Simulation summary

When C₁₂H₄I₄O₂S₄ (P1̄, no. 2) is calculated with r2SCAN+D3(BJ), the atomic volume is 16.9 Å3/atom. In experiments on C12H4I4O2S4 (P-1), the volume is 17.76 Å³/atom (300 K, diffraction).
We ran PET-OMat-S (machine-learned potential) on NbTi₅C₂ (Pm, no. 6) and found that its heat of formation is -0.42 eV atom⁻¹.
We ran DFT (r2SCAN) on AlCrF₆ (Fm3̄m, no. 225) (in the MoAlF₆ lattice) and found that its average distance from each atom to its closest neighbor is 1.884 Å and its average distance from the Cr site to its 6 nearest neighbors is 1.977 Å.
When Al5Ga3N8 (C222) (+1.5% uniaxial strain along [100]) is calculated with TASK, the orientationally averaged effective hole mass (harmonic average) is 0.745 m_e.
When ordered Cd₀.₂₅Zn₀.₇₅Se₀.₅Te₀.₅ (Pmm2, no. 25) is calculated with DFT (r2SCAN) (remark: without LO-TO splitting), the top zone-centre optical mode is 208 cm⁻¹.
When Co₄W₃Ta₂ (P3̄m1, no. 164) is calculated with hybrid DFT (HSE06), the atomic volume is 14.5 Å3/atom.
When GeS (Imma) is calculated with PBEsol+D3(BJ)+SOC, the density of states within about 0.2 eV of the Fermi energy is 0.052 states/eV per atom.
When Pt₄Zr₂HfGe₄ (Immm, no. 71) (in the HfZr₂Ni₄Ge₄ lattice) is calculated with DFT (PBEsol), the θ_D^el is 374.6 K.
When Sr2LuNbO6 (C2/m) is calculated with MACE-MPA-0 (machine-learned potential), the atomic volume is 14.2 Å3/atom.
When ordered Sc₂P₀.₅As₀.₅Bi (Imma, no. 74) (C2/m ordering, 46% unlike pairs) is calculated with DFT (r2SCAN), the crystallographic density D_x is 6.305 g/cc, the average distance from each atom to its closest neighbor is 2.786 Å, the a is 8.046 Å, the b-axis length is 8.080 Å and the cell length c is 11.40 Å.
We ran DFT (r2SCAN) on Mg2SnGeP4 (I-4) and found that its orientationally averaged effective hole mass (harmonic average) is 0.337 m_e, its G_H is 32.52 GPa, its Young's modulus E in the Hill approximation is 84.06 GPa, its C11 is 99.62 GPa and its C12 is 50.42 GPa.
We ran DFT (PBEsol) on Li₆LuSe₈ (Fm3̄m, no. 225) and found that its density of states within about 0.4 eV of the Fermi energy is 0.922 states/eV per atom.